With SCAN, we obtain for cubic B4PN3 (P-43m) a mean atomic volume of 7 Å³ per atom. With MACE-MPA-0 (machine-learned potential), we obtain for hexagonal MoSn2 (P6_222) a mean atomic volume of 20 Å³ per atom. Calculations on Ga6AsP3Sb2 (P1) with PBEsol yield a mean atomic volume of 23 Å³ per atom. Calculations on hexagonal K5AuAs2 (P6_3/mmc) with PET-OMAD-S (machine-learned potential) yield a mean atomic volume of 34 Å³ per atom. As measured, K5AuAs2 (P63/mmc) has a volume of 34.15 Å³/atom (diffraction). With WC, we obtain for orthorhombic CaPbZr2O6 (Pmm2) a mean atomic volume of 14 Å³ per atom. Calculations on tetragonal Li4SrN2 (I4_1/amd) with PBEsol yield a mean atomic volume of 14 Å³ per atom. With PBEsol, we obtain for BaPbNb2O6 (P4/mmm) a mean atomic volume of 13 Å³ per atom. Calculations on monoclinic ordered Hf0.75Zr0.25NCl (Cm) with PBE+D3(BJ) yield a mean atomic volume of 17 Å³ per atom. Calculations on SnGeSi18 (Cm) with MACE-MPA-0 (machine-learned potential) yield a mean atomic volume of 21 Å³ per atom. Calculations on tetragonal Sc2PBr3 (P4/mmm) with PET-MAD-S 1.6 (machine-learned potential) yield a mean atomic volume of 26 Å³ per atom. With PBEsol, we obtain for monoclinic ordered ZnTe0.25S0.25Se0.5 (Cm) a mean atomic volume of 23 Å³ per atom. With MACE-MPA-0 (machine-learned potential), we obtain for InGaAl2O6 (Cm) a mean atomic volume of 11 Å³ per atom.